Simulation summary

Lu2RuNi3 (space group R-3m, rhombohedral) by PBEsol (remark: without LO-TO splitting) -> highest optical phonon frequency at Γ 296 cm-1
LiBa2AgP2 (space group P-6m2, hexagonal) by PBEsol -> c13 29.40 GPa, c33 74.48 GPa, c44 32.82 GPa, VRH Poisson's ratio 0.227, longitudinal wave velocity of the polycrystalline aggregate 4.378 km s⁻¹, aggregate shear-wave velocity V_S 2.603 km s⁻¹
CaMg3H4N4 (space group P2, monoclinic) by PBEsol+D3(BJ) (remark: without LO-TO splitting) -> highest optical phonon frequency at Γ 3149 cm-1
HfTa2W3C6 (space group P4/mmm, tetragonal) by r2SCAN -> density of states within about 0.4 eV of the Fermi energy 0.375 states/eV per atom
cubic perovskite BaMoO3 (space group Pm-3m, cubic) by PBEsol -> ΔE_f -2.52 eV/atom; vs experiment: formation enthalpy -1227 kJ/mol (give or take 0.031, at 298 K, by bomb calorimetry and emf)
BaSrCuZn (space group R3m, rhombohedral) by PBEsol -> softest optical mode frequency at q = 0 (negative if unstable) 54.45 cm-1, ab-plane electron-phonon resistivity at 300 K 27.27 uOhm cm, c-axis electron-phonon resistivity at 300 K 37.26 uOhm cm, electron-phonon coupling constant λ 0.330, 300 K electron mean free path 6.622 nm
Na2LiRhCl6 (space group R3) by DD-r²SCANH -> calculated band gap E_g 5.64 eV
Ti2NbMoN2 (space group P4mm) by HSEsol -> volume 11.9 A^3/atom